Simulation summary

optB88-vdW run on hexagonal CaLaRh₄In₂ (space group P6̄m2, No. 187) finished: density of states within about 0.2 eV of the Fermi level = 0.588 states/eV per atom
r2SCAN meta-GGA run on BaAg2SnS3Se (space group P1), Mn substituting for Ag (site 2 of 2), 1 in 8 finished: net spin moment of the cell = 4 μB, largest spin moment on one atom = 4.194 μB
DFT (PBEsol) run on cubic LiCaCoH₆ (space group F4̄3m, No. 216), (110) face, 9.4-Å-thick slab finished: calculated smallest direct gap = 1.838 eV
DFT (PBEsol) run on cubic NbMnRuIr (space group F4̄3m, No. 216), (110) face, 6.5-Å-thick slab finished: mean distance to the nearest neighbour = 2.593 Å, distance between the film's outermost nuclei = 4.635 Å, shortest distance between two atoms = 2.514 Å
r2SCAN meta-GGA run on hexagonal TbH3O3 (space group P63/m) finished: volume = 9 Å³ per atom; vs observed: volume = 8.86 Å³/atom (diffraction)
r2SCAN meta-GGA run on tetragonal calcium silicon nitride (space group I4̄2d, No. 122), neutral vacant silicon site, 64-site supercell finished: mean outward shift of the defect site's first shell of neighbours = 0.255 Å, largest shift of a host atom = 0.320 Å
HSE06 hybrid DFT run on monoclinic La₃NiCu₃ (space group C2/m, No. 12), (001) face, 14.5-Å-thick slab finished: density of states within about 0.2 eV of the Fermi level = 0.611 states/eV per atom
r2SCAN+rVV10 run on RbKPb2As2 (space group P3m1), neutral Li interstitial, 24-atom cell, from the pure elements (remark: doubtful) finished: formation energy = 0.2 eV
r2SCAN+rVV10 run on monoclinic Sc₃Ni₈Sn (space group Cm, No. 8), neutral antisite scandium on the nickel sublattice (site 2 of 4), 36-site supercell finished: density of states within about 0.4 eV of the Fermi level = 0.767 states/eV per atom
HSE12 run on tetragonal Sc₂HfP₂ (space group P4/mbm, No. 127), (101) face, 12.7-Å-thick slab finished: calculated band gap = 0.0 eV
DFT (PBEsol) run on tetragonal LaRuGe₃ (space group I4mm, No. 107), (100) face, 8.8-Å-thick slab finished: surface energy = 1.3 J/m²
HSE06 hybrid DFT run on Cd2HgSe2Te (space group P3m1), (11-20) surface, 6.6 Å film finished: electron affinity = 3.8 eV
MGGAC run on AuAsTe4 (space group C2/m), (010) surface, 6.3 Å film finished: calculated smallest direct gap = 0.169 eV
HSE06 hybrid DFT run on triclinic Pb₆SSe₂Te₃ (space group P1, No. 1), neutral vacant lead site (next to 4 Se and 2 Te), 24-site supercell finished: calculated widest gap near the Fermi level = 0.858 eV, calculated gap between filled and empty levels = 0.000 eV
HSE06 hybrid DFT run on monoclinic Co₇Ge₃ (space group C2/m, No. 12), (110) face, 14.3-Å-thick slab finished: magnetic moment = 1.2 μB per atom
r2SCAN meta-GGA run on cubic TiIrZn₂ (space group F4̄3m, No. 216), tantalum replacing titanium, 1 of 8 replaced finished: substitution energy = 0.6 eV
HSE06 hybrid DFT run on hexagonal Zn₂In₃ (space group P6₃/mmc, No. 194) finished: density of states within about 0.4 eV of the Fermi level = 0.338 states/eV per atom
HSE06 hybrid DFT run on tetragonal VMo₄Ir₅ (space group P4/mmm, No. 123), (110) face, 5.8-Å-thick slab (remark: doubtful: it includes the strain energy of another functional's geometry) finished: surface energy = 3.6 J/m²
r2SCAN meta-GGA run on tetragonal IrCoGe₄ (space group P4/mmm, No. 123), indium replacing iridium, 1 of 4 replaced finished: substitution energy = 2.1 eV
EAM (force field) run on MgPt8 (space group I4/mmm), (110) surface, 11.7 Å film finished: surface energy = 2.6 J/m²
r2SCAN+SOC run on monoclinic W₅Mo (space group C2/m, No. 12) finished: density of states within about 0.2 eV of the Fermi level = 0.400 states/eV per atom
MS0 run on rhombohedral Mg₂ScNbO₆ (space group R3, No. 146), phosphorus replacing oxygen (site 1 of 2), 1 of 24 replaced (remark: doubtful: it includes the strain energy of another functional's geometry) finished: substitution energy = 8.1 eV
r2SCAN meta-GGA run on tetragonal Ca₂RhPt₃Sn₄ (space group P4̄m2, No. 115), neutral antisite platinum on the tin sublattice (site 2 of 3), 30-site supercell finished: mean outward shift of the defect site's first shell of neighbours = 0.073 Å, largest shift of a host atom = 0.193 Å
r2SCAN meta-GGA run on cubic ordered Mn₃Ge₀.₅Si₀.₅ (space group Pm3̄, No. 200) finished: calculated band gap = 0.0 eV